{"compound": "HfO2", "space_group": "P42/nmc", "system": "+2% uniaxial strain along [001]", "method": "revTPSS", "volume per atom [Å³ per atom]": 11, "experimental value": "unstrained HfO2 (P21/c): volume 11.53 Å³/atom (diffraction)"}
{"compound": "Na2Mn2AsP", "space_group": "P4mm", "method": "MACE-MPA-0 (machine-learned potential)", "remark": "not the ground state", "volume per atom [Å³ per atom]": 18}
{"compound": "CaMn2SbBi", "space_group": "P3m1", "method": "LDA", "highest spin moment of any atom [μB]": 3.265}
{"compound": "Ni2InSb", "space_group": "Pmn21", "system": "-1.5% uniaxial strain along [010]", "method": "PBE", "volume per atom [Å³ per atom]": 17}
{"compound": "In2GaAlN4", "space_group": "Pc", "system": "-0.8% biaxial strain in the (001) plane", "method": "PBE", "energy relative to the unstrained structure [meV/atom]": 1.792, "⟨σ∥⟩ (tension positive) [GPa]": -2.691}
{"compound": "LiCo4Au2Cd", "space_group": "Pmmm", "method": "PET-OMat-S (machine-learned potential)", "bulk modulus B0 [GPa]": 114}
{"compound": "MgSnO2", "space_group": "P4/nmm", "method": "LDA", "hole effective mass mh* harmonically averaged over directions [m_0]": 0.669}
{"compound": "Pt2CuAl6", "space_group": "P-3m1", "system": "at 4 GPa", "method": "MACE-MPA-0 (machine-learned potential)", "volume per atom [Å³ per atom]": 16}
{"compound": "CuSnP2", "space_group": "I-42d", "method": "MACE-MPA-0 (machine-learned potential)", "min. optical phonon freq. at Γ (imag. as negative) [cm^-1]": 84.71}
{"compound": "RhCuAl2", "space_group": "Fm-3m", "system": "+2.25% shear strain between [001] and [110]", "method": "MACE-MPA-0 (machine-learned potential)", "energy relative to the unstrained structure [meV/atom]": 1.961, "shear stress σs [GPa]": 2.102}
{"compound": "In4Se3S", "space_group": "P3m1", "method": "PBE+D3(BJ)", "hole effective mass mh* harmonically averaged over directions [m_0]": 0.141}
{"compound": "W2MoO9", "space_group": "Cmmm", "system": "+2% biaxial strain in the (010) plane", "method": "vdW-DF-cx", "volume per atom [Å³ per atom]": 16}
{"compound": "Pb3Zr2SnO9", "space_group": "P4/mmm", "system": "at 4 GPa", "method": "revPBE", "hole effective mass mh* harmonically averaged over directions [m_0]": 1.696}
{"compound": "CrN", "space_group": "I4/mmm", "method": "PBEsol", "volume per atom [Å³ per atom]": 8, "experimental value": "CrN (Fm-3m): volume 8.92 Å³/atom (diffraction)"}
{"compound": "BaPbHf2O6", "space_group": "Amm2", "method": "PBE0@PBE", "theoretical band gap [eV]": 5.8}
{"compound": "CdBe4SSe4", "space_group": "Imm2", "method": "PBEsol", "volume per atom [Å³ per atom]": 18}